GGA-PBEsol run on Ag3Ni (Pm-3m) finished: average electron speed at the Fermi level = 4.938 10⁵ m/s, G_H = 37.75 GPa, Young's modulus (Voigt–Reuss–Hill average) = 103.7 GPa, elastic constant C11 = 161.5 GPa, elastic constant C12 = 124.2 GPa, elastic constant C44 = 60.32 GPa
rev-vdW-DF2 run on tin monoxide (P4/nmm), on the lattice of PbO finished: G_H = 16.73 GPa, Young's modulus (Voigt–Reuss–Hill average) = 37.79 GPa, elastic constant C11 = 54.89 GPa, elastic constant C12 = 45.97 GPa, elastic constant C13 = 1.32 GPa
TPSS run on greenockite (cadmium sulfide) finished: theoretical energy band gap = 1.3 eV [measured: band gap = 2.42 eV]
MACE-MPA-0+D3(BJ) (machine-learned potential) run on MgCdZn2O4 (P3m1), at 8 GPa finished: V/N = 12 Å3/atom
MACE-MPA-0 (machine-learned potential) run on SrSbNO2 (I4/mcm) finished: elastic constant C44 = 92.14 GPa, Poisson's ratio (Hill) = 0.242, longitudinal acoustic velocity (polycrystalline average) = 6.329 km s⁻¹, transverse sound velocity v_t of the polycrystalline aggregate = 3.692 km s⁻¹, Θ_D (elastic) = 509.9 K
GGA-PBEsol run on Ru3Co (Imm2), -1.5% uniaxial strain along [010] finished: lattice parameter a = 2.674 Å, length of lattice vector b = 8.191 Å, c = 4.563 Å, D_calc = 12.03 g/cm³, avg. NN distance r_NN = 2.540 Å, minimum first-shell distance around Co = 2.536 Å
r²SCAN run on Li2AuGa (F-43m), at 5 GPa finished: V/N = 14 Å3/atom [measured: Li2AuGa (F-43m) at ambient pressure: volume = 14.81 Å³/atom (diffraction)]
PET-OMat-S (machine-learned potential) run on NbTi3O8 (C2/m), +0.75% biaxial strain in the (001) plane finished: energy relative to the unstrained structure = 1.085 meV per atom, mean in-plane stress σ_∥ (positive = tensile) = 2.073 GPa
MACE-MPA-0 (machine-learned potential) run on Hg6Si2O7 (C2/m), +1% biaxial strain in the (010) plane finished: energy relative to the unstrained structure = 1.677 meV per atom, mean in-plane stress σ_∥ (positive = tensile) = 1.464 GPa
r2SCAN+rVV10 run on SnMoS2Se2 (P3m1) finished: DOS within ~0.2 eV of E_F = 0.194 states/eV per atom
GW (G0W0 from LDA) run on hexagonal diamond (carbon), -1.5% biaxial strain in the (10-10) plane finished: theoretical energy band gap = 4.7 eV [measured: unstrained C (diamond II, Fd-3m): band gap = 5.47 eV]
PET-OMat-S (machine-learned potential) run on Cd7ZnSe8 (P3m1) (remark: without LO-TO splitting) finished: highest Γ-point phonon frequency = 206 1/cm
rev-vdW-DF2 run on HfSnO4 (Cmmm), +3% uniaxial strain along [100] finished: V/N = 13 Å3/atom
MACE-MPA-0 (machine-learned potential) run on NdInOS (P4/nmm) finished: V/N = 21 Å3/atom
PET-OMAD-S (machine-learned potential) run on MoSSe, 2D form, +1.2% uniaxial strain along a shortest lattice vector (remark: without LO-TO splitting) finished: highest Γ-point phonon frequency = 430 1/cm
GGA-PBE run on Ir3Ni3Cd8 (C2/m), +2.4% biaxial strain in the (010) plane, other dimensions held finished: DOS within ~0.4 eV of E_F = 0.802 states/eV per atom, mean in-plane stress σ_∥ (positive = tensile) = 4.649 GPa